Comparing methods with experiment: band gap

Sr2IrO4 (I41/acd). Calculations give 0.92 eV with hybrid DFT (HSE06), 0.00 eV with DFT (r2SCAN) and 0.00 eV with r2SCAN+rVV10. Experiment gives 0.62 eV (charge gap, approximate), 0.24 eV and 0.3 eV (optical gap, 298 K, approximate value, optical conductivity).

Cr2B (Fddd). Calculations give 0.00 eV with DFT (LDA), 0.00 eV with DFT (r2SCAN), 0.00 eV with DFT-PBE, 0.00 eV with DFT-PBEsol, 0.00 eV with hybrid DFT (HSE06), 0.00 eV with TASK, 0.00 eV with HSEsol and 0.00 eV with PBEsol+DMFT. Measurements give 0 eV (a metal, no gap).

Co2GeO4 (Fd-3m). Calculations give 2.32 eV with r2SCAN+U, 0.56 eV with DFT (r2SCAN), 0.00 eV with WC, 2.30 eV with r2SCAN+U+rVV10, 0.00 eV with DFT-PBE, 3.10 eV with hybrid DFT (HSE06) and 0.00 eV with DFT-PBEsol. In the lab it is 3.16 eV (diffuse reflectance).

YbPdCu4 (F-43m). Calculations give 0.00 eV with DFT (r2SCAN), 0.00 eV with r2SCAN+SOC, 0.00 eV with hybrid DFT (HSE06), 0.00 eV with LDA (VWN) and 0.00 eV with DFT-PBEsol. In the lab it is 0 eV (a metal, no gap).

rock-salt HfB (Fm-3m). Calculations give 0.00 eV with DFT-PBE, 0.00 eV with hybrid DFT (HSE06), 0.00 eV with revPBE, 0.00 eV with DFT-PBEsol, 0.00 eV with DFT (r2SCAN), 0.00 eV with DFT (LDA), 0.00 eV with v2-sregTM and 0.00 eV with vdW-DF-cx. In the lab it is 0 eV (cubic, a metal, no gap).

ThIr2Si2 (P4/nmm). Calculations give 0.00 eV with rev-vdW-DF2, 0.00 eV with DFT (r2SCAN), 0.00 eV with LAK and 0.00 eV with DFT-PBEsol. Experiment gives 0 eV (a metal, no gap).

marcasite-type FeP2. Calculations give 0.49 eV with GW (G0W0@PBEsol), 0.39 eV with DFT-PBEsol, 0.67 eV with DFT (r2SCAN), 0.50 eV with evGW0, 1.57 eV with hybrid DFT (HSE06), 1.62 eV with HSEsol, 0.34 eV with DFT (LDA) and 0.67 eV with r2SCAN+rVV10. In the lab it is 0.37 eV and 0.4 eV (C18).

SrBiS2F (P4/nmm). Calculations give 0.78 eV with PBEsol+D3(BJ), 1.13 eV with HSE06@PBE, 0.77 eV with LDA (VWN), 1.41 eV with GW (G0W0@r2SCAN), 1.07 eV with DFT (r2SCAN), 1.16 eV with HSE06+D3, 1.22 eV with hybrid DFT (HSE06) and 0.65 eV with DFT (LDA). Experiment gives 1.07 eV (tetragonal layered, powder, optical absorption).

olivine-type Fe2SiSe4. Calculations give 0.45 eV with r2SCAN+rVV10, 1.84 eV with hybrid DFT (HSE06) and 0.49 eV with DFT (r2SCAN). Experiment gives 0.66 eV (olivine-type orthorhombic, diffuse reflectance spectroscopy).

CaHg3 (P63/mmc). Calculations give 0.00 eV with r2SCAN+rVV10 and 0.00 eV with DFT (r2SCAN). In the lab it is 0 eV (hP8 (Ni3Sn type), a metal, no gap).

rock-salt CaSe. Calculations give 3.54 eV with GW (G0W0@PBEsol), 3.69 eV with PBE0, 2.80 eV with mBJ, 2.53 eV with DFT (r2SCAN), 3.86 eV with GW (G0W0@r2SCAN), 2.08 eV with DFT-PBE, 3.00 eV with hybrid DFT (HSE06) and 1.75 eV with DFT (LDA). Measurements give 3.85 eV (NaCl structure, 2 K, indirect, X-Gamma).

CeMgZn2 (Fm-3m). Calculations give 0.00 eV with DFT (r2SCAN). Experiment gives 0 eV (a metal, no gap).

BaZnSnS4 (Fdd2). Calculations give 2.78 eV with DFT (r2SCAN), 2.75 eV with r2SCAN+rVV10 and 3.42 eV with hybrid DFT (HSE06). Measurements give 3.25 eV (orthorhombic).

CaPd2As2 (I4/mmm). Calculations give 0.00 eV with DFT (r2SCAN), 0.00 eV with SCAN, 0.00 eV with vdW-DF, 0.00 eV with TPSS, 0.00 eV with hybrid DFT (HSE06), 0.00 eV with rSCAN, 0.00 eV with DFT-PBE and 0.00 eV with DFT-PBEsol. Experiment gives 0 eV (ThCr2Si2 type, collapsed tetragonal, a metal, no gap).

LaF3 (P-3c1). Calculations give 7.14 eV with r2SCAN+rVV10, 9.78 eV with hybrid DFT (HSE06), 7.06 eV with DFT (r2SCAN) and 11.82 eV with GW (G0W0@r2SCAN). Measurements give 10.1 eV (optical gap, 295 K, synchrotron VUV absorption edge).

SrAlSiH (P3m1). Calculations give 0.42 eV with DFT-PBEsol, 0.90 eV with DFT (r2SCAN), 0.63 eV with rev-vdW-DF2, 1.13 eV with hybrid DFT (HSE06), 1.29 eV with r2SCANh, 0.72 eV with DFT-PBE, 1.28 eV with GW (G0W0@r2SCAN) and 0.98 eV with GW (G0W0@PBE). Measurements give 0.63 eV (optical gap, at an unstated temperature, by optical absorption).